triclinic ordered Sn$_{0.25}$Ge$_{0.125}$Si$_{0.625}$ (P1, triclinic) was studied in SCAN, where its orientationally averaged effective hole mass (harmonic average) equals 0.145 m_0.
A 2D sheet of monoclinic ZrMoSe$_{4}$ (Cm, monoclinic) (1 ML) was studied in PBE+D3(BJ), where its E$_{vac}$ − E$_{F}$ equals 5.6 eV.
A 2D sheet of monoclinic Bi$_{3}$SbTe$_{6}$ (Cm, monoclinic) (1 ML) was studied in PET-MAD-S 1.6+D3(BJ) (machine-learned potential), where its cleaving energy equals 0.3 J/m2.
monoclinic HfGeO$_{4}$ (P2/c, monoclinic) was studied in PW91, where its electron band mass equals 0.53 m_0.
Within GGA-PBE, orthorhombic ZnCd$_{2}$S$_{3}$ (Cmc2$_{1}$, orthorhombic) is found to have a frequency of the highest optical mode at Γ in the computed cell of 298.9 1/cm and an energy relative to the composition-weighted average of CdS and ZnS in their P63mc forms of 3.987 meV/atom.
Within GGA-PBEsol, AuInTe2 (R3m) is found to have an electronic DOS in a window of about ±0.2 eV centered on the Fermi energy of 0.222 states/eV per atom and a mean Fermi velocity ⟨v$_{F}$⟩ of 4.425 10⁵ m/s.
orthorhombic Al$_{2}$B$_{2}$P$_{3}$N (Fmm2, orthorhombic) was studied in GGA-PBEsol, where its formation energy from the elements equals -0.3 eV per atom.
The (010) face of orthorhombic HfV$_{3}$ (Cmmm, orthorhombic) (t$_{film}$ = 9.2 Å) was studied in GGA-PBE, where its surface formation energy equals 1.7 J/m2.
The (010) face of orthorhombic LiAuAsCl (Pmmn, orthorhombic) (t$_{film}$ = 7.1 Å) was studied in r2SCAN+SOC (remark: doubtful: it includes the strain energy of another functional's geometry), where its surface formation energy equals 0.5 J/m2.
Within GGA-PBE, the (110) face of tetragonal ordered Ge$_{0.5}$Si$_{0.5}$O$_{2}$ (I4$_{1}$md, tetragonal) (t$_{film}$ = 4.4 Å) is found to have a surface formation energy of 0.8 J/m2.
monoclinic InGaSeTe (Cm, monoclinic) was studied in PET-OMAD-S+D3(BJ) (machine-learned potential) (remark: doubtful: it relaxed to a cell whose proportions differ from the given one's by over 8%), where its softest optical mode frequency at q = 0 (negative if unstable) equals 55.10 1/cm.
A 2D sheet of tungstenite (WS$_{2}$) (P6$_{3}$/mmc, hexagonal) (layer count 3) was studied in r2SCAN+rVV10, where its E$_{vac}$ − E$_{VBM}$ equals 5.4 eV. In the lab, WS2 (R3m) shows an ionisation energy of 5.74 eV (film, 1 layer).